1. α-quartz SiO2 (P3221), under uniaxial strain of +1% in the [1-100] direction: PBE strain energy Es 0.301 meV/atom, stress along the uniaxial loading direction (positive for tension) 0.787 GPa
2. NiCo3Si8 (Pm-3m): MACE-MPA-0 (machine-learned potential) E_form -0.47 eV atom⁻¹
3. AlGaO3 (Cm): HSEsol theoretical smallest direct gap 5.093 eV [experimental value: AlGaO3 (alloy, R-3c): band gap = 6.45 eV (film, XPS energy-loss onset)]
4. TiS2, ultrathin sheet, at the lattice parameters of SnS2: PBEsol electron affinity χ 5.75 eV
5. SnTiS4 (P-6m2): rVV10 theoretical Eg 0.00 eV
6. TiFeBiPbO6 (Imm2), +2% (001) biaxial strain: PBEsol maximum local spin moment 3.874 Bohr magnetons, strain energy Es 4.918 meV/atom, mean in-plane stress σ∥ (positive = tensile) 2.977 GPa
7. Hf2Zr3Ti3Si8 (Pmm2), at 9 GPa: PET-MAD-S 1.6 (machine-learned potential) (remark: doubtful: it relaxed to a cell whose proportions differ from the given one's by over 8%) volume per atom 15.7 Å3/atom
8. SnSiO4 (Cmmm), -2% biaxial strain in the (001) plane: PBE (remark: without LO-TO splitting) highest optical phonon frequency at Γ 842 cm^-1
9. NbZr (R-3m): LDA (remark: doubtful: it includes the strain energy of another functional's geometry) E_form 0.28 eV atom⁻¹
10. ordered WSe0.25S1.75 (Cm), -2.4% biaxial strain in (100), no Poisson relaxation: GFN1-xTB (tight binding) strain energy Es 15.47 meV/atom, mean in-plane stress σ∥ (positive = tensile) -6.312 GPa
11. NiBaSTe (Pmm2), 4 GPa: PBEsol lattice parameter a 4.401 Å, lattice parameter b 4.617 Å, c 9.097 Å, crystal density 6.390 g/cc, avg. NN distance rNN 2.556 Å, minimum first-shell distance around Te 2.433 Å
12. rock-salt ZrN (Fm-3m): PBE C44 121.0 GPa [experimental value: C44 = 138 GPa (295 K, neutron scattering)]
13. BiCoTi (F-43m): PBEsol C44 50.62 GPa, Voigt-Reuss-Hill Poisson ratio ν_VRH 0.307, longitudinal wave speed cL in a polycrystal 4.727 km s⁻¹, aggregate shear-wave velocity VS 2.494 km s⁻¹, θD^el 319.5 K
14. Al2GaIn3N6 (P3m1): PET-OMat-S (machine-learned potential) volume per atom 13.5 Å3/atom
15. ZrSSe (R3m): HSE06@PBE theoretical smallest direct gap 1.014 eV
16. Ga4Ni9Mn3 (P4/mmm): PBE maximum local spin moment 3.390 Bohr magnetons